We ran r2SCAN meta-GGA on Ba2SrTi3O9 (Cm, #8) (biaxially strained by -1% in the (001) plane) and found that its largest Sr–ligand distance in the first coordination shell is 2.867 Å.

When CaMnSn (P4/nmm, #129) is calculated with DFT-LDA (remark: not the ground state), the V/N is 23.1 A^3/atom. Experiment gives it a volume of 25.16 Å³/atom (diffraction).

We ran DFT (PBEsol) on ordered Ge0.25Si0.75O2 (C2, #5) (at a pressure of 16 GPa) and found that its V/N is 10.1 A^3/atom.

We ran PBE+U on Gd2Ir2O5S2 (I4/mmm, #139) and found that its maximum spin magnetic moment on a single atom is 6.850 Bohr magnetons.

When MoCrS4 (P-6m2, #187) (+2.4% equibiaxial strain in (0001), other strain components zero) is calculated with PBE+D3(BJ), the nearest-neighbor distance averaged over all atoms is 2.361 Å, the shortest center-to-vertex distance in the Mo coordination polyhedron is 2.403 Å and the largest Mo–ligand distance in the first coordination shell is 2.403 Å.

We ran DFT (PBEsol) on InScZnO4 (R3m, #160) (+1.6% equibiaxial strain in (11-20), other strain components zero) and found that its electron band mass is 0.25 m0.

We ran DFT (PBEsol) on MgZnO2 (P3m1) (+1.5% biaxial strain in the (0001) plane) and found that its strain energy E_s is 2.989 meV/atom and its mean in-plane stress σ_∥ (positive = tensile) is 2.687 GPa.

When Li6FeCl8 (Fm-3m) is calculated with DFT-LDA, the net magnetic moment μ is 0.27 μ_B/atom.

When HfSn2SiO8 (Pmmm, #47) (biaxially strained by +2% in the (001) plane) is calculated with DFT (PBE), the m_h* (harmonic average over directions) is 2.148 m0.

We ran DFT-LDA on SnPb3S4 (Cmmm) (at 4 GPa) and found that its V/N is 23.6 A^3/atom.

We ran DFT-LDA on AuInTe2 (P-6m2, #187) (at a pressure of 1 GPa) and found that its V/N is 31.9 A^3/atom.

When MnFeCo (I4mm) (+1.12% shear strain between [100] and [001]) is calculated with DFT (PBEsol) (remark: doubtful), the electronic density of states near the Fermi level (within about 0.2 eV) is 1.488 states/eV per atom, the mean Fermi velocity ⟨v_F⟩ is 2.552 10⁵ m/s, the degree of spin polarisation around E_F is -26.37 % and the maximum spin magnetic moment on a single atom is 1.766 Bohr magnetons.

When Ni3Pd (P-6m2, #187) is calculated with EAM (force field), the elastic stiffness constant C44 is 42.22 GPa, the Hill-averaged Poisson ratio is 0.327, the speed of sound (longitudinal, polycrystalline) is 4.709 km/s, the aggregate shear-wave velocity V_S is 2.386 km/s and the θ_D^el is 346.4 K.

When YSe (Fm-3m, #225) (same cell size and shape as YS) is calculated with PET-OMat-S (machine-learned potential), the G_Hill is 29.12 GPa, the E_Hill is 81.37 GPa, the elastic stiffness constant C11 is 322.3 GPa, the elastic stiffness constant C12 is 36.94 GPa, the elastic stiffness constant C44 is 0.52 GPa and the Hill-averaged Poisson ratio is 0.397.

We ran DFT (PBEsol) on LuPO4 (P6222, #180) (same cell size and shape as CePO4) and found that its calculated E_g (direct) is 4.609 eV. When unstrained LuPO4 (I41/amd) is measured, the band gap is 8.27 eV (approximate value).

We ran DFT (PBE) on lonsdaleite (C) (biaxially strained by +0.8% in the (0001) plane) and found that its m_h* (harmonic average over directions) is 0.459 m0, its strain energy E_s is 2.744 meV/atom and its mean in-plane stress σ_∥ (positive = tensile) is 9.876 GPa. In experiments on unstrained C (diamond, Fd-3m), the hole mass is 0.75 m_e (300 K, density-of-states).